Ti3Co2PtSi3 in Cm, +1% uniaxial strain along [001] by CHGNet 0.3.0 (machine-learned potential) → volume 15.1 Å³ per atom
Ta$_3$Nb$_2$VAs$_3$P$_3$ in C2, #5, +1.5% uniaxial strain along [001] by r2SCAN → longest distance from As to its first shell of neighbours 2.640 Å, mean transverse strain -0.360 %
InGaP$_2$ in P3m1, #156, -1.5% biaxial strain in the (0001) plane by r2SCAN → hole mass (harmonic mean over directions) 0.259 m_e, energy relative to the unstrained cell 5.637 meV/atom, mean in-plane stress, positive in tension -2.636 GPa
CoNiPt2 in P-1 by HSE06 → energy of formation -0.40 eV per atom
C8H10BrNO in P-1 by LDA → mean electron mass 3.35 electron masses
CoPd$_2$ in C2/m, #12, no spin by HSE06 → theoretical band gap 0.00 eV
AgAlGeS$_4$ in I-4, #82, +2% uniaxial strain along [001], other dimensions held by r2SCAN → onset of strong absorption (10 per μm) 3.067 eV, reflectance at 589 nm 19.18 %, refractive index at 589 nm 2.559, extinction coefficient at 589 nm 0.000, refractive index at 193 nm 2.294, extinction coefficient at 193 nm 1.440
ZrGeO$_4$ (zirconium germanate) in P4/nbm, #125, +2% biaxial strain in the (001) plane, other dimensions held by r2SCAN → energy relative to the unstrained cell 13.31 meV/atom, mean in-plane stress, positive in tension 9.876 GPa
Sn$_3$CuAg$_2$ in R-3c, #167 by HSE06 → theoretical band gap 0.00 eV
epsilon-NbN in P63/mmc by PET-OMat-S (machine-learned potential) → volume 11.1 Å³ per atom [experiment: NbN (Fm-3m): volume 10.52 Å³/atom (diffraction)]
MoO$_2$ (molybdenum dioxide) in Fm-3m, #225 by HSE06 → largest spin moment on one atom 1.846 μB
Cu$_2$ZnGaTe$_4$ in Ama2, #40 by HSE06 (remark: doubtful: it includes the strain energy of another functional's geometry) → energy of formation -0.36 eV per atom
In$_4$SnTe$_4$ in Pa-3, #205 by HSE06 → energy of formation -0.38 eV per atom
Ca$_2$Al$_3$Ga$_5$ in Amm2, #38 by HSE06 → density of states within about 0.2 eV of the Fermi level 0.200 states/eV per atom
Cd$_2$HgZnTe$_4$ in Cm, #8, +3% shear strain between [001] and [010] by WC → mean electron mass 0.04 electron masses
PtGeF$_4$ in Pmn2$_1$, #31 by LDA (remark: doubtful: it includes the strain energy of another functional's geometry) → energy of formation -1.47 eV per atom
orthorhombic CaZrO3 in Pnma, +1.6% biaxial strain in the (010) plane by r2SCAN → volume 13.3 Å³ per atom [experiment: unstrained CaZrO3 (Pnma): volume 12.87 Å³/atom (diffraction)]
Ru$_3$CuAl$_4$ in P2/m, #10 by MACE-MPA-0 (machine-learned potential) → lowest optical phonon at the zone centre (negative if imaginary) 81.00 cm⁻¹
ZrIr7 in Fm-3m by PET-OMat-S (machine-learned potential) → volume 15.1 Å³ per atom
C$_2$H$_6$Hg in P2$_1$/c, #14 by rVV10 → volume 10.7 Å³ per atom
wurtsalt ZnZrN$_2$ by r2SCAN → elastic Debye temperature 544.4 K
Ir$_3$Zn$_4$ in R-3m, #166 by PBEsol → elastic constant C33 265.1 GPa, elastic constant C44 31.70 GPa, Poisson's ratio (Hill average) 0.379, longitudinal speed of sound in a polycrystal 4.271 km/s, transverse speed of sound in a polycrystal 1.885 km/s, elastic Debye temperature 259.0 K
PtAuF$_6$ in R-3, #148, at 4 GPa by vdW-DF3-opt1 (remark: doubtful: a missing or small moment may come from starting with too little spin, or none) → density of states within about 0.2 eV of the Fermi level 1.131 states/eV per atom
Pd$_7$Sn in Fm-3m, #225 by PBEsol+DMFT → largest lasting moment of a d shell in the paramagnet 0.076 μB, largest instantaneous moment of a d shell 0.712 μB, mass enhancement of the quasiparticles 1.136
MgAl2O4 in Cmcm by r2SCAN → elastic Debye temperature 952.0 K [experiment: MgAl2O4 (spinel, Fd-3m): Debye temperature 861.4 K (single crystal, 298 K, from elastic constants, Hill average from single-crystal elastic constants)]
CaCuOSe in P4/nmm, on the lattice of CaCuOTe by MS-B86bl (remark: doubtful) → density of states within about 0.2 eV of the Fermi level 0.977 states/eV per atom
Hg$_2$Cd$_3$SSe$_4$ in R3m, #160 by PET-MAD-S 1.6 (machine-learned potential) (remark: without LO-TO splitting) → top optical phonon 263 cm⁻¹
CrPb4S2Te3 in I4mm by HSE06 → net moment 0.40 μB per atom
Ba$_3$RuFe$_2$S$_9$ in P-3m1, #164 by OFR2 → net moment 0.70 μB per atom
CuFe$_2$Se$_4$ in C2/m, #12 by LDA → theoretical band gap 0.00 eV
FePSe in P2$_1$/c, #14, +1.5% uniaxial strain along [001], other dimensions held by GAM → theoretical smallest direct gap 0.556 eV
HfZrN$_2$ in C2/m, #12 by WC → density of states within about 0.4 eV of the Fermi level 0.306 states/eV per atom